Computed values

Sr2FeBiO6 (space group Fm-3m); RPBE (remark: not the ground state); largest atomic spin magnetic moment 2.534 μB
ordered Zr$_{0.5}$Ti$_{0.5}$Mo$_{0.5}$W$_{0.5}$O$_4$ (space group Pm, monoclinic); AM05 (remark: doubtful); largest atomic spin magnetic moment 0.888 μB
La2RuScO6 (space group P4/mmm), at p = 3 GPa; PBE (remark: doubtful); largest atomic spin magnetic moment 0.529 μB
barium zinc manganese oxide (Ba$_3$ZnMnO$_6$) (space group R$\bar{3}$c, rhombohedral); PBE+U; largest atomic spin magnetic moment 3.150 μB
trirutile CoTa$_2$O$_6$, FM spin arrangement; PBEsol; largest atomic spin magnetic moment 2.548 μB
ordered MnSe$_{0.5}$Te$_{0.5}$ (space group P$\bar{6}$m2, hexagonal); r²SCAN; largest atomic spin magnetic moment 4.251 μB
cesium manganese fluoride (CsMnF$_3$) (space group Pm$\bar{3}$m, cubic), in the unit cell of CsTiF$_3$; LDA; largest atomic spin magnetic moment 4.429 μB [experimental value: unstrained CsMnF3 (Pm-3m): ordered moment 4.77 μB (for Mn, 10 K, neutron powder diffraction)]
copper iron oxide (Cu$_2$FeO$_3$) (space group Pc, monoclinic); PBE+U; largest atomic spin magnetic moment 4.250 μB
chromium tin oxide (CrSnO$_4$) (space group Cmmm, orthorhombic); BLYP; largest atomic spin magnetic moment 1.975 μB
hafnium titanium vanadium oxide (HfTi$_2$VO$_8$) (space group Cmmm, orthorhombic), (010) biaxial strain, ε = +1.6%; PBE; largest atomic spin magnetic moment 0.855 μB
strontium indium vanadium oxide (Sr$_2$InVO$_5$) (space group Ima2, orthorhombic); r²SCAN; largest atomic spin magnetic moment 1.830 μB
FeSbO$_4$ (space group I4$_1$md, tetragonal); r²SCAN; largest atomic spin magnetic moment 4.120 μB